{"formula": "MoNi4", "sg": "I4/m", "xc": "DFT-PBE", "cell parameter a [Å]": 5.728, "c lattice constant [Å]": 3.560, "mass density [g cm⁻³]": 9.402, "mean NN distance [Å]": 2.537, "shortest interatomic distance [Å]": 2.536, "experimental value": "a = 5.731, c = 3.571 Å (ordered tetragonal)"}
{"formula": "HfTiO4", "sg": "P2/c", "case": "(001) surface, 5.1 Å film", "xc": "DFT-PBEsol", "ionization energy [eV]": 6.1}
{"formula": "MoTiN(110) surface", "sg": "I41md", "case": "7.4 Å film", "xc": "DFT-PBE", "electron work function [eV]": 3.0}
{"formula": "HfZr2SnS8", "sg": "C2/m", "xc": "DFT-PBE", "cell parameter a [Å]": 12.78, "unit-cell edge length b [Å]": 7.429, "c lattice constant [Å]": 7.435}
{"formula": "TiPtSe3Te", "case": "sheet", "xc": "DFT-PBE", "remark": "doubtful", "electron work function [eV]": 4.5}
{"formula": "Hf3CN2", "sg": "P6322", "case": "point defect Se_N (site 1 of 2), 25% Se", "xc": "LAK", "DOS within ~0.4 eV of EF [states/eV per atom]": 0.202}
{"formula": "ZnSiPAs(11-20) surface", "sg": "R3m", "case": "7.8 Å film", "xc": "DFT-PBE", "mean NN distance [Å]": 2.321, "film thickness t from the outermost nuclear positions [Å]": 6.829, "shortest interatomic distance [Å]": 2.248}
{"formula": "TlSe-type thallium indium disulfide(100) surface", "sg": "I4/mcm", "case": "15.5 Å film", "xc": "DFT-PBEsol", "E_surf [J m-2]": 0.2}
{"formula": "Li2TaNbO6", "sg": "R-3", "xc": "DFT (r2SCAN)", "cell parameter a [Å]": 5.165, "c lattice constant [Å]": 13.74, "mass density [g cm⁻³]": 6.021, "mean NN distance [Å]": 1.983, "shortest interatomic distance [Å]": 1.983}
{"formula": "zinc metastannate", "sg": "C2/m", "xc": "MACE-MPA-0 (machine-learned potential)", "VRH shear modulus G [GPa]": 34.93, "Hill-averaged Young's modulus [GPa]": 90.94, "polycrystalline Poisson's ratio ν (Hill average)": 0.302, "longitudinal wave velocity of the polycrystalline aggregate [km s⁻¹]": 4.748, "polycrystalline transverse sound velocity [km s⁻¹]": 2.529, "Debye temperature from elastic wave velocities [K]": 348.1}
{"formula": "MoWTe4", "sg": "P21/m", "case": "point defect Bi_Te (site 3 of 4), 1 in 16", "xc": "SevenNet-l3i5 (machine-learned potential)", "remark": "doubtful: it includes the strain energy of another functional's geometry", "substitutional energy [eV]": 1.2}
{"formula": "V2CB", "sg": "P4/mmm", "case": "(110) surface, 4.2 Å film", "xc": "DFT-PBE", "E_surf [J m-2]": 1.7}
{"formula": "Si2GeSn(11-20) surface", "sg": "R3m", "case": "6.1 Å film, hydrogen-capped", "xc": "hybrid DFT (HSE06)", "calculated bandgap [eV]": 2.1}
{"formula": "alpha-Sr2VO4", "sg": "I4/mmm", "case": "(001) surface, 12.6 Å film", "xc": "DFT-PBEsol", "E_surf [J m-2]": 0.7}
{"formula": "GeSi7", "sg": "Pmm2", "case": "point defect As_Ge, 1 in 4", "xc": "DFT-PBEsol", "cell parameter a [Å]": 3.854, "unit-cell edge length b [Å]": 7.709, "c lattice constant [Å]": 5.456, "mean distance between the dopant and its 4 nearest neighbours [Å]": 2.422, "atomic volume change ΔΩ/Ω0 [%]": -0.364}
{"formula": "Zn5Mg3S8", "sg": "Pm", "xc": "DFT (LDA)", "Zn–neighbour distance averaged over the 4 closest atoms [Å]": 2.318}
{"formula": "TiZrSr2O6(100) surface", "sg": "I4/m", "case": "8.4 Å film", "xc": "PET-MAD-S 1.6+D3(BJ) (machine-learned potential)", "E_surf [J m-2]": 1.5}
{"formula": "Cu5Ni(100) surface", "sg": "C2/m", "case": "12.2 Å film", "xc": "SevenNet-l3i5 (machine-learned potential)", "E_surf [J m-2]": 1.2}
{"formula": "Cu2CoTi", "sg": "Pmmm", "xc": "MACE-MPA-0 (machine-learned potential)", "V/N [Å3/atom]": 13}
{"formula": "SrN2", "sg": "I4/mmm", "xc": "DFT-PBE", "cell parameter a [Å]": 3.850, "c lattice constant [Å]": 6.302, "mass density [g cm⁻³]": 4.110, "mean NN distance [Å]": 1.677, "shortest interatomic distance [Å]": 1.254, "experimental value": "a = 3.805, c = 6.296 Å (298 K, powder X-ray diffraction)"}
{"formula": "B1 cadmium(II) oxide", "xc": "DFT (r2SCAN)", "remark": "doubtful", "DOS within ~0.2 eV of EF [states/eV per atom]": 0.016}
{"formula": "Mg4SeTe3(11-20) surface", "sg": "P3m1", "case": "11.3 Å film", "xc": "DFT-PBE", "ionization energy [eV]": 5.8}
{"formula": "α-Ti", "sg": "P63/mmc", "case": "(0001) surface, 9.2 Å film", "xc": "DFT-PBEsol", "electron work function [eV]": 4.5, "experimental value": "work function = 4.45 eV (hcp, (0001) face)"}
{"formula": "VHfO4(010) surface", "sg": "Cmmm", "case": "13.2 Å film", "xc": "PET-OMat-S (machine-learned potential)", "E_surf [J m-2]": 0.8}
{"formula": "WHf(110) surface", "sg": "Pm-3m", "case": "9.3 Å film", "xc": "DFT-PBE", "DOS within ~0.2 eV of EF [states/eV per atom]": 1.391}
{"formula": "Pt2Mo2SSe4Te3", "sg": "Pm", "xc": "DFT (r2SCAN)", "remark": "doubtful: it includes the strain energy of another functional's geometry", "formation energy per atom [eV per atom]": -0.3}
{"formula": "zinc-blende CdSe", "sg": "F-43m", "xc": "DFT-PBE", "cell parameter a [Å]": 6.208, "experimental value": "a = 6.05 Å (cubic, 300 K)"}
{"formula": "NiMnAs", "sg": "F-43m", "xc": "DFT (r2SCAN)", "DOS within ~0.2 eV of EF [states/eV per atom]": 0.299, "mean magnitude of the group velocity on the Fermi surface [10⁵ m/s]": 6.560, "spin polarization P close to the Fermi level [%]": 74.67, "largest on-site spin moment [Bohr magnetons]": 3.893}
{"formula": "Mg4CdSe5", "sg": "R3m", "case": "(11-20) surface, 6.4 Å film", "xc": "AM05", "calculated bandgap [eV]": 2.4}
{"formula": "FeKSe2", "sg": "C2/c", "case": "neutral point defect Va_Se, 32-atom cell", "xc": "DFT-PBE", "net μ_spin per cell [Bohr magnetons]": 0.000, "largest on-site spin moment [Bohr magnetons]": 3.065}
{"formula": "Ni3RuGeSi", "sg": "Pmn21", "xc": "DFT-PBE", "remark": "doubtful", "DOS within ~0.4 eV of EF [states/eV per atom]": 0.586}
{"formula": "cadmium telluride", "xc": "PBEsol0", "calculated bandgap [eV]": 1.8, "experimental value": "band gap = 1.45 eV (cubic)"}